DFT results

Compound	Space group	observed	Functional	Cell volume per atom [Å³/atom]
CsCuO	Cmcm	volume 25.60 Å³/atom (diffraction)	r2SCAN+U	26
Bi<sub>2</sub>ZnSr	I4/mmm	-	DFT (r2SCAN)	30
Cd5SeS4	R3m	-	r2SCAN+rVV10	26
CrLaSe<sub>3</sub>	Pnma	-	DFT (r2SCAN)	23